Calculated properties

At the HSE06 level, trigonal Ba2Co2F11 (P3_2) shows a largest absolute integrated magnetization in any Co atomic sphere of 3.16 μ_B and a largest absolute integrated magnetization in any F atomic sphere of 0.52 μ_B.

According to r2SCAN, trigonal LaB12H12 (P31c) has an average La Bader charge of 1.73 e, an average B Bader charge of 0.49 e and an average H Bader charge of -0.63 e.

At the r2SCAN+rVV10 level, triclinic CuSO4·H2O (P-1) shows a mean atomic volume of 9.6 Å3/atom. As measured, it has a volume of 9.69 Å³/atom (100 K, diffraction).

At the r2SCAN level, NiGa2S4 (C2) shows a mean atomic volume of 20.5 Å3/atom.

At the r2SCAN level, monoclinic TlScSiS4 (P2_1/m) shows a bandgap (r2SCAN, SOC not included) of 2.25 eV.

At the r2SCAN level, trigonal La6Ge3S14 (P3) shows a shear modulus of elasticity of 31.1 GPa, a Young's modulus of 80.2 GPa, a Poisson ratio (ν) of 0.29, a volumetric mass density of 4.51 g/cm^3, a modulus of hydrostatic compression of 64.0 GPa and an A^U of 0.10. Measurements on La6Ge3S14 (Dy6Ge2.5S14 type, P63) find a density of 4.6 g/cm³ (X-ray density).

At the HSE06 level, TlAcGeS4 (P21/m) shows a calculated lowest direct bandgap of 3.04 eV, a calculated band gap with SOC of 2.86 eV and a calculated direct band gap with SOC of 2.97 eV.

At the r2SCAN level, tetragonal Rh2CrAl (P4/mmm) shows a CIELAB lightness of 78, a CIELAB a* of -2, a color parameter b* of 4 and a C* (CIELAB color) of 4.